Within GGA-PBE, D022 Al₃Ta is found to have a resistivity times mean free path, ρλ (in the basal plane) of 59.37 10⁻¹⁶ Ω m² and a resistivity times mean free path, ρλ (along c) of 41.06 10⁻¹⁶ Ω m². Within r2SCAN meta-GGA, ordered PtGe₀.₅Si₀.₅ [P4/mmm] (on the lattice of Ru2GeSi) is found to have a resistivity times mean free path, ρλ (in the basal plane) of 8.365 10⁻¹⁶ Ω m² and a resistivity times mean free path, ρλ (along c) of 9.833 10⁻¹⁶ Ω m². Within GGA-PBEsol, fluorite-type Ga₂Au (+3% biaxial strain in the (001) plane, other dimensions held) is found to have a resistivity times mean free path, ρλ (in the basal plane) of 10.04 10⁻¹⁶ Ω m², a resistivity times mean free path, ρλ (along c) of 10.84 10⁻¹⁶ Ω m² and a mean in-plane stress, positive in tension of 4.724 GPa. Ir (+3% biaxial strain in the (001) plane) was studied in GGA-PBEsol, where its resistivity times mean free path, ρλ (in the basal plane) equals 3.598 10⁻¹⁶ Ω m², its resistivity times mean free path, ρλ (along c) equals 4.095 10⁻¹⁶ Ω m², its energy relative to the unstrained cell equals 48.98 meV/atom and its mean in-plane stress, positive in tension equals 17.88 GPa. Within GGA-PBEsol, ZrHfBSi [P4/mmm] is found to have a resistivity times mean free path, ρλ (in the basal plane) of 11.61 10⁻¹⁶ Ω m², a resistivity times mean free path, ρλ (along c) of 11.64 10⁻¹⁶ Ω m², a Poisson's ratio (Hill average) of 0.282, a longitudinal speed of sound in a polycrystal of 5.543 km/s, a transverse speed of sound in a polycrystal of 3.053 km/s and an elastic Debye temperature of 398.3 K. B2 AlCo [Pm-3m] (+1.5% biaxial strain in the (111) plane) was studied in GGA-PBEsol, where its resistivity times mean free path, ρλ (in the basal plane) equals 16.85 10⁻¹⁶ Ω m², its resistivity times mean free path, ρλ (along c) equals 16.94 10⁻¹⁶ Ω m², its energy relative to the unstrained cell equals 6.892 meV/atom and its mean in-plane stress, positive in tension equals 6.332 GPa. Within r2SCAN meta-GGA, AlB2-type NbB2 [P6/mmm] (at 4 GPa) is found to have a resistivity times mean free path, ρλ (in the basal plane) of 6.114 10⁻¹⁶ Ω m² and a resistivity times mean free path, ρλ (along c) of 5.773 10⁻¹⁶ Ω m². Within r2SCAN meta-GGA, Ga₂Y [P6/mmm] is found to have a resistivity times mean free path, ρλ (in the basal plane) of 14.00 10⁻¹⁶ Ω m² and a resistivity times mean free path, ρλ (along c) of 18.80 10⁻¹⁶ Ω m². Li [Im-3m] (-4.5% biaxial strain in the (001) plane) was studied in WC, where its resistivity times mean free path, ρλ (in the basal plane) equals 9.359 10⁻¹⁶ Ω m², its resistivity times mean free path, ρλ (along c) equals 9.412 10⁻¹⁶ Ω m², its energy relative to the unstrained cell equals -0.454 meV/atom and its mean in-plane stress, positive in tension equals 0.139 GPa. Within GGA-PBEsol, W₂Mo [I4/mmm] (on the lattice of NbW2) is found to have a resistivity times mean free path, ρλ (in the basal plane) of 7.791 10⁻¹⁶ Ω m² and a resistivity times mean free path, ρλ (along c) of 7.633 10⁻¹⁶ Ω m². Within r2SCAN meta-GGA, Ru₂Nb [I4/mmm] (on the lattice of MoRu2) is found to have a resistivity times mean free path, ρλ (in the basal plane) of 5.917 10⁻¹⁶ Ω m² and a resistivity times mean free path, ρλ (along c) of 12.94 10⁻¹⁶ Ω m². Within GGA-PBEsol, cubic ZrN (-2.25% biaxial strain in the (001) plane, other dimensions held) is found to have a resistivity times mean free path, ρλ (in the basal plane) of 6.277 10⁻¹⁶ Ω m², a resistivity times mean free path, ρλ (along c) of 6.547 10⁻¹⁶ Ω m², an energy relative to the unstrained cell of 28.10 meV/atom and a mean in-plane stress, positive in tension of -18.13 GPa. Within r2SCAN meta-GGA, TiHf₂C₂N [P3m1] is found to have a resistivity times mean free path, ρλ (in the basal plane) of 12.77 10⁻¹⁶ Ω m², a resistivity times mean free path, ρλ (along c) of 22.22 10⁻¹⁶ Ω m², a Poisson's ratio (Hill average) of 0.194, a longitudinal speed of sound in a polycrystal of 6.961 km/s, a transverse speed of sound in a polycrystal of 4.289 km/s and an elastic Debye temperature of 624.2 K. Within r2SCAN meta-GGA, merenskyite (PdTe₂) (at 2 GPa) is found to have a resistivity times mean free path, ρλ (in the basal plane) of 12.87 10⁻¹⁶ Ω m² and a resistivity times mean free path, ρλ (along c) of 14.22 10⁻¹⁶ Ω m². TaHfCN [P4/mmm] was studied in r2SCAN meta-GGA, where its resistivity times mean free path, ρλ (in the basal plane) equals 7.467 10⁻¹⁶ Ω m² and its resistivity times mean free path, ρλ (along c) equals 7.011 10⁻¹⁶ Ω m². Within GGA-PBEsol, L12 Al₃Sc (+1.6% biaxial strain in the (111) plane) is found to have a resistivity times mean free path, ρλ (in the basal plane) of 12.67 10⁻¹⁶ Ω m², a resistivity times mean free path, ρλ (along c) of 13.03 10⁻¹⁶ Ω m², an energy relative to the unstrained cell of 5.329 meV/atom and a mean in-plane stress, positive in tension of 3.094 GPa. Ba2N [R-3m] (+2.4% biaxial strain in the (0001) plane, other dimensions held) was studied in r2SCAN meta-GGA, where its resistivity times mean free path, ρλ (in the basal plane) equals 29.82 10⁻¹⁶ Ω m², its resistivity times mean free path, ρλ (along c) equals 763.2 10⁻¹⁶ Ω m², its energy relative to the unstrained cell equals 7.938 meV/atom and its mean in-plane stress, positive in tension equals 1.506 GPa. TiN (+2% uniaxial strain along [111], other dimensions held) was studied in GGA-PBEsol, where its resistivity times mean free path, ρλ (in the basal plane) equals 5.931 10⁻¹⁶ Ω m², its resistivity times mean free path, ρλ (along c) equals 6.301 10⁻¹⁶ Ω m², its energy relative to the unstrained cell equals 5.920 meV/atom and its uniaxial stress, positive in tension equals 10.23 GPa. NiAs-type CuSn [P6₃/mmc] was studied in r2SCAN meta-GGA, where its resistivity times mean free path, ρλ (in the basal plane) equals 8.714 10⁻¹⁶ Ω m² and its resistivity times mean free path, ρλ (along c) equals 10.28 10⁻¹⁶ Ω m². AlRu [P3m1] was studied in GGA-PBEsol, where its resistivity times mean free path, ρλ (in the basal plane) equals 10.66 10⁻¹⁶ Ω m² and its resistivity times mean free path, ρλ (along c) equals 23.57 10⁻¹⁶ Ω m². CuRu [P-6m2] was studied in GGA-PBEsol, where its resistivity times mean free path, ρλ (in the basal plane) equals 4.149 10⁻¹⁶ Ω m² and its resistivity times mean free path, ρλ (along c) equals 5.865 10⁻¹⁶ Ω m². Within GGA-PBEsol, NbHfN [P4/nmm] is found to have a resistivity times mean free path, ρλ (in the basal plane) of 10.75 10⁻¹⁶ Ω m², a resistivity times mean free path, ρλ (along c) of 17.34 10⁻¹⁶ Ω m², a Poisson's ratio (Hill average) of 0.285, a longitudinal speed of sound in a polycrystal of 5.711 km/s, a transverse speed of sound in a polycrystal of 3.132 km/s and an elastic Debye temperature of 433.5 K. dhcp Ag (-3% biaxial strain in the (0001) plane) was studied in GGA-PBEsol, where its resistivity times mean free path, ρλ (in the basal plane) equals 7.941 10⁻¹⁶ Ω m², its resistivity times mean free path, ρλ (along c) equals 8.805 10⁻¹⁶ Ω m² and its mean in-plane stress, positive in tension equals -8.824 GPa. Within GGA-PBEsol, SrSi2 [R-3m] is found to have a resistivity times mean free path, ρλ (in the basal plane) of 43.55 10⁻¹⁶ Ω m², a resistivity times mean free path, ρλ (along c) of 39.33 10⁻¹⁶ Ω m², a Poisson's ratio (Hill average) of 0.212, a longitudinal speed of sound in a polycrystal of 5.987 km/s, a transverse speed of sound in a polycrystal of 3.620 km/s and an elastic Debye temperature of 411.6 K. In experiments on SrSi2 (P4332), the Debye temperature is 380 K (polycrystal, from elastic constants, quoted from Hashimoto et al.). Within GGA-PBEsol, hcp Os (-1.6% biaxial strain in the (0001) plane) is found to have a resistivity times mean free path, ρλ (in the basal plane) of 6.127 10⁻¹⁶ Ω m², a resistivity times mean free path, ρλ (along c) of 4.218 10⁻¹⁶ Ω m², an energy relative to the unstrained cell of 22.56 meV/atom and a mean in-plane stress, positive in tension of -16.96 GPa. rock-salt NbC [Fm-3m] (+1% biaxial strain in the (001) plane) was studied in GGA-PBE, where its resistivity times mean free path, ρλ (in the basal plane) equals 7.297 10⁻¹⁶ Ω m², its resistivity times mean free path, ρλ (along c) equals 7.318 10⁻¹⁶ Ω m², its energy relative to the unstrained cell equals 4.921 meV/atom and its mean in-plane stress, positive in tension equals 6.973 GPa. Within r2SCAN meta-GGA, ZrHf₂C₂N [P-3m1] is found to have a resistivity times mean free path, ρλ (in the basal plane) of 13.53 10⁻¹⁶ Ω m², a resistivity times mean free path, ρλ (along c) of 28.90 10⁻¹⁶ Ω m², a Poisson's ratio (Hill average) of 0.193, a longitudinal speed of sound in a polycrystal of 6.829 km/s, a transverse speed of sound in a polycrystal of 4.212 km/s and an elastic Debye temperature of 597.3 K. Within GGA-PBE, gamma-AlTi [P4/mmm] is found to have a resistivity times mean free path, ρλ (in the basal plane) of 8.128 10⁻¹⁶ Ω m² and a resistivity times mean free path, ρλ (along c) of 10.50 10⁻¹⁶ Ω m². Within GGA-PBEsol, kotulskite (PdTe) is found to have a resistivity times mean free path, ρλ (in the basal plane) of 11.67 10⁻¹⁶ Ω m² and a resistivity times mean free path, ρλ (along c) of 6.736 10⁻¹⁶ Ω m². L10 AuPd was studied in GGA-PBEsol, where its resistivity times mean free path, ρλ (in the basal plane) equals 8.155 10⁻¹⁶ Ω m², its resistivity times mean free path, ρλ (along c) equals 12.03 10⁻¹⁶ Ω m², its Poisson's ratio (Hill average) equals 0.382, its longitudinal speed of sound in a polycrystal equals 3.989 km/s, its transverse speed of sound in a polycrystal equals 1.743 km/s and its elastic Debye temperature equals 233.9 K. B1 YSe (+2% biaxial strain in the (001) plane, other dimensions held) was studied in GGA-PBEsol, where its resistivity times mean free path, ρλ (in the basal plane) equals 10.89 10⁻¹⁶ Ω m², its resistivity times mean free path, ρλ (along c) equals 10.50 10⁻¹⁶ Ω m², its energy relative to the unstrained cell equals 13.14 meV/atom and its mean in-plane stress, positive in tension equals 4.251 GPa. CsCl-type AuMg (-2.4% uniaxial strain along [001], other dimensions held) was studied in GGA-PBEsol, where its resistivity times mean free path, ρλ (in the basal plane) equals 8.575 10⁻¹⁶ Ω m², its resistivity times mean free path, ρλ (along c) equals 8.665 10⁻¹⁶ Ω m², its energy relative to the unstrained cell equals 2.457 meV/atom and its uniaxial stress, positive in tension equals -2.379 GPa.